PBE0@PBE gives Al₅C₃N (P6₃/mmc) (uniaxial [0001] strain of +1%) a calculated smallest direct gap of 3.831 eV.
GGA-PBEsol predicts that TaZrCN (R3m) (at the lattice parameters of TaNbCN) has a mean distance to the nearest neighbour of 2.186 Å and a mean distance from the Zr site to its 6 nearest neighbours of 2.249 Å.
GGA-PBEsol gives Zn₂SeS (P3m1) (uniaxial [112̄0] strain of +1%) a lowest optical phonon at the zone centre (negative if imaginary) of 44.78 cm⁻¹, a mean electronic relative permittivity of 6.639 and a long-wavelength refractive index (mean over directions) of 2.577.
r2SCAN+rVV10 gives Sr₂SnRuO₆ (I4/m) a largest spin moment on one atom of 1.521 μB.
r²SCAN gives Cd3Mg4O7 (Imm2) (+1% uniaxial strain along [010]) a mean electron mass of 0.28 electron masses.
PET-OMat-S (machine-learned potential) predicts that face-centered cubic gold has a shear modulus (Hill average) of 2.34 GPa, a Young's modulus (Hill average) of 6.97 GPa, an elastic constant C11 of 132.3 GPa, an elastic constant C12 of 131.1 GPa, an elastic constant C44 of 5.14 GPa and a Poisson's ratio (Hill average) of 0.491. Measurements on it find a shear modulus of 27.9 GPa (fcc), a Young's modulus of 77 GPa (298 K, commercially pure), a C11 of 189 GPa (fcc), a C12 of 163.1 GPa (fcc, 300 K), a C44 of 41.5 GPa (fcc, single crystal, 298 K) and a Poisson's ratio of 0.42 (fcc).
rev-vdW-DF2 predicts that CuInAg (I4mm) (at the lattice parameters of CuInSn) (remark: doubtful) has a mean Fermi velocity of 10.72 10⁵ m/s.
GLLB-SC gives cubic barium calcium tungstate (remark: doubtful) a hole mass (harmonic mean over directions) of 2.941 m_e.
GGA-PBE gives Nb2O5 (Pmmn) a calculated smallest direct gap of 2.961 eV. In the lab, Nb2O5 (orthorhombic, Pbam) shows a band gap of 3.5 eV.
rev-vdW-DF2 gives Sn₈S₃Se₃Te₂ (Pm) (uniaxial [100] strain of -3%) a longest distance from Se to its first shell of neighbours of 2.854 Å and a mean transverse strain of 0.916 %.
GGA-PBE predicts that Heusler Rh₂CuSn ((001) in-plane biaxial strain of +3.6%, no out-of-plane cell relaxation) has a mean distance to the nearest neighbour of 2.758 Å, a shortest distance from Rh to its first shell of neighbours of 2.758 Å and a longest distance from Rh to its first shell of neighbours of 2.758 Å.
PBE+rVV10L predicts that B2 TaRu has a volume of 15.8 Å³ per atom. As measured, it has a volume of 16.19 Å³/atom (diffraction).
r2SCAN+D3(BJ) gives orthorhombic silicon diselenide (Ibam) (+1% (100) biaxial strain) a mean electron mass of 0.69 electron masses.
r²SCAN predicts that β-Si3N4 (P63/m) (+1.2% uniaxial strain along [1-100]) has a hole mass (harmonic mean over directions) of 1.028 m_e, an energy relative to the unstrained cell of 1.586 meV/atom and a uniaxial stress, positive in tension of 4.189 GPa.
LDA gives CoCu (P63/mmc) a net moment of 0.75 μB per atom.
PBE0@PBE predicts that Na₃BrI₂ (P3̄m1) (+1% (0001) biaxial strain) has a calculated band gap of 5.06 eV.
PBE0 gives InAlPAs (Pmm2) (+1.5% shear strain between [100] and [001]) a calculated smallest direct gap of 2.540 eV.
r²SCAN gives TaNb₅As₃P₃ (Cm) an energy of formation of -0.93 eV per atom.
r²SCAN predicts that Ba2IrO4 (I4/mmm) (+3% uniaxial strain along [100]) has a density of states within about 0.2 eV of the Fermi level of 0.514 states/eV per atom, an energy relative to the unstrained cell of 6.092 meV/atom and a uniaxial stress, positive in tension of 4.437 GPa.
GGA-PBE gives AuIn (Cmmm) (under 3 GPa pressure) a longest distance from Au to its first shell of neighbours of 3.024 Å and a change in volume of -5.606 %.
LDA predicts that InAl₃As₄ (P4̄m2) has a volume of 23.5 Å³ per atom.
GGA-PBEsol gives Sn₃Si₅ (P4̄3m) (uniaxial [111] strain of +2.4%) a lattice constant a of 5.878 Å, a density of 4.062 g/cm³, a mean distance to the nearest neighbour of 2.476 Å, a shortest distance from Si to its first shell of neighbours of 2.405 Å, a longest distance from Si to its first shell of neighbours of 2.613 Å and a mean transverse strain of -0.453 %.
GGA-PBE gives a 2D slab of arsenic selenide (uniaxial Δa/a0 = +1.6% at fixed transverse dimensions, with a the shortest lattice vector) an ionization potential of 5.01 eV.
SevenNet-0 (machine-learned potential) predicts that In2Ga (Fmmm) (Fmm2 order) has an energy relative to the Fmmm order of 0.001 meV/atom.
GGA-PBE predicts that Zr₃TiO₈ (I4̄2m) has a lattice constant a of 5.070 Å, a lattice constant c of 10.56 Å, a density of 5.499 g/cm³, a mean distance to the nearest neighbour of 1.988 Å, a shortest distance from O to its first shell of neighbours of 1.859 Å and a longest distance from O to its first shell of neighbours of 2.234 Å.
GFN1-xTB (tight binding) predicts that NbWS₃Se (C2/m) ((100) in-plane biaxial strain of +1.5%, no out-of-plane cell relaxation) has a mean in-plane stress, positive in tension of 2.402 GPa.
revPBE predicts that L12 Pd3Fe (Pm-3m) has a bulk modulus of 165 GPa. When it is measured, the bulk modulus is 183 GPa (atomically ordered cubic (Cu3Au type), high-pressure powder neutron diffraction).
GGA-PBEsol predicts that L12 LaPd3 (Pm-3m) (remark: without LO-TO splitting) has a top optical phonon of 160 cm⁻¹.
PET-MAD-S 1.6 (machine-learned potential) gives Hg₄PbSiP₄ (Amm2) (under 2 GPa pressure) a volume of 22.7 Å³ per atom.
GGA-PBEsol predicts that TiWIr₃Ni₃ (Pmm2) has a density of states within about 0.2 eV of the Fermi level of 0.580 states/eV per atom.
GGA-PBEsol gives CuAu-ordered InGaP₂ a lowest optical phonon at the zone centre (negative if imaginary) of 78.24 cm⁻¹.
BLYP gives Pb3HfTi2O9 (Cmmm) (at 2 GPa) a volume of 13.5 Å³ per atom.